When Ta2MoPt (space group Fm-3m) is calculated with DFT (PBEsol), the formation energy per atom is -0.27 eV/atom.
We ran DFT (PBEsol) on CoCrF6 (space group R-3) (remark: not the ground state) and found that its elastic stiffness constant C13 is 26.31 GPa, its elastic stiffness constant C33 is 102.6 GPa, its elastic stiffness constant C44 is 53.59 GPa, its largest on-site spin moment is 2.768 μB, its Poisson's ratio (Voigt–Reuss–Hill average) is 0.071 and its longitudinal acoustic velocity (polycrystalline average) is 4.448 km s⁻¹.
When Si3C (space group P3m1) (at a pressure of 5 GPa) is calculated with Tersoff (force field), the V/N is 13.9 A^3/atom.
We ran PET-OMat-S (machine-learned potential) on AgCuZnSnSe4 (space group I-4) and found that its mean phonon thermal conductivity κ_ph at a temperature of 300 K is 2.591 W/m·K, its phonon thermal conductivity perpendicular to the c-axis at room temperature is 2.640 W/m·K, its phonon thermal conductivity along the c-axis at room temperature is 2.494 W/m·K and its isotropic average of the lattice thermal conductivity tensor at room temperature in the absence of isotopic disorder is 2.605 W/m·K.
When YCu4Ag (space group F-43m) is calculated with hybrid DFT (HSE06), the V/N is 15.4 A^3/atom.
We ran MACE-MPA-0 (machine-learned potential) on Mg6SSe2Te3 (space group Pm) and found that its V/N is 29.8 A^3/atom.
We ran MACE-MPA-0 (machine-learned potential) on Hf3Sc5In (space group Imm2) and found that its formation energy per atom is -0.04 eV/atom.
When Na2YBiTe3Se (space group Pm) (+2% biaxial strain in the (010) plane) is calculated with hybrid DFT (HSE06), the calculated minimum direct energy gap is 2.213 eV.
We ran rMS-RPBEl on A15 V3Si (under uniaxial strain of -0.8% in the [111] direction) and found that its V/N is 12.9 A^3/atom. In the lab, unstrained V3Si (Pm-3n) shows a volume of 13.03 Å³/atom (diffraction).
When ordered Mg0.875Hg0.125O (space group Cmmm) is calculated with DD-r2SCANH, the calculated minimum direct energy gap is 4.698 eV.
When Mg2NbCu3 (space group P4/mmm) is calculated with DFT (PBEsol), the formation energy per atom is 0.01 eV/atom.
When TiAuB (space group Cmcm) is calculated with hybrid DFT (HSE06), the lowest ω_opt(Γ) (< 0 if imaginary) is 104.2 cm^-1.
We ran PET-OMat-S (machine-learned potential) on LaFeGa5 (space group P4/mmm) (constrained to the ScFeGa5 lattice) (remark: without LO-TO splitting) and found that its highest-frequency Γ mode without LO–TO splitting is 311 cm^-1.
When Lu2Ga2P2SbAs (space group P2) is calculated with DFT (r2SCAN) (remark: without LO-TO splitting), the highest-frequency Γ mode without LO–TO splitting is 358 cm^-1.
We ran DFT (PBEsol) on ordered Zr0.5Ti0.5Si (space group Pmn21) (remark: without LO-TO splitting) and found that its highest-frequency Γ mode without LO–TO splitting is 433 cm^-1.
We ran r2SCAN+SOC on BaPtSnSi2 (space group I4mm) and found that its formation energy per atom is -0.62 eV/atom.
When PbZn3Se4 (space group R3m) is calculated with hybrid DFT (HSE06), the density ρ is 5.639 g/cm^3, the ⟨d_NN⟩ is 2.526 Å, the cell parameter a is 4.085 Å, the c-axis lattice parameter is 43.98 Å and the average of the 4 shortest interatomic distances from the Pb site is 2.942 Å.
We ran DFT (LDA) on Al4PAs2Sb (space group R3m) (at 1.5 GPa) and found that its V/N is 23.0 A^3/atom.
When T2-MgAl2C2 is calculated with DFT (PBEsol), the V/N is 11.4 A^3/atom. Measurements on MgAl2C2 (P-3m1) find a volume of 11.49 Å³/atom (298 K, diffraction).
When ZrSnSe2Te2 (space group P3m1) is calculated with rVV10, the V/N is 29.7 A^3/atom.
When MgInAlO4 (space group R3m) (under uniaxial strain of -1% in the [0001] direction) is calculated with DFT (r2SCAN), the cell parameter a is 3.290 Å, the c-axis lattice parameter is 24.85 Å, the density ρ is 4.920 g/cm^3, the ⟨d_NN⟩ is 1.932 Å, the shortest center-to-vertex distance in the O coordination polyhedron is 1.838 Å and the maximum distance from O to its first-shell neighbors is 2.174 Å.
When delta-NbNi3 (+1.6% (010) biaxial strain) is calculated with rev-vdW-DF2, the DOS within ~0.2 eV of E_F is 0.668 states/eV per atom, the strain-induced change in total energy is 7.778 meV atom⁻¹ and the mean in-plane stress σ_∥ (positive = tensile) is 6.279 GPa.
When LaMnSbO6 (space group P312) is calculated with mTASK, the total magnetic moment per atom is 0.33 μB per atom.
We ran hybrid DFT (HSE06) on In5GaAs2P2Sb2 (space group C2) and found that its V/N is 28.5 A^3/atom.
We ran DFT (PBEsol) on SrPd7 (space group Fm-3m) and found that its lowest ω_opt(Γ) (< 0 if imaginary) is 86.56 cm^-1, its λ is 0.278 and its electron MFP at room temperature is 5.646 nm.
We ran DFT (PBEsol) on K2CoO2F (space group P-3m1) and found that its lowest ω_opt(Γ) (< 0 if imaginary) is 112.2 cm^-1.
When ScPdAu4 (space group C2/m) is calculated with DFT (LDA), the formation energy per atom is -0.51 eV/atom.
When 10H-SiC (space group P3m1) (+1% equibiaxial strain in (10-10), other strain components zero) is calculated with DFT (PBEsol), the calculated minimum direct energy gap is 2.989 eV. Experiment gives unstrained SiC (cubic, F-43m) a smallest direct gap of 6.0 eV (300 K).
We ran PET-OMat-S (machine-learned potential) on AgAl4Si (space group R-3m) and found that its Voigt–Reuss–Hill shear modulus is 24.45 GPa, its Hill-averaged Young's modulus is 65.99 GPa, its elastic stiffness constant C11 is 111.2 GPa, its elastic stiffness constant C12 is 63.49 GPa, its elastic stiffness constant C13 is 43.30 GPa and its elastic stiffness constant C33 is 136.2 GPa.
We ran hybrid DFT (HSE06) on La3In2Si (space group P-3m1) and found that its DOS within ~0.2 eV of E_F is 0.369 states/eV per atom.
We ran GFN1-xTB (tight binding) on 1T-TiS2 (space group P-3m1) (+2.4% shear strain between [1-100] and [11-20]) and found that its lowest ω_opt(Γ) (< 0 if imaginary) is 219.3 cm^-1.
We ran DFT (r2SCAN) on GaTaO4 (space group Cmmm) and found that its CBM effective mass is 0.66 m0.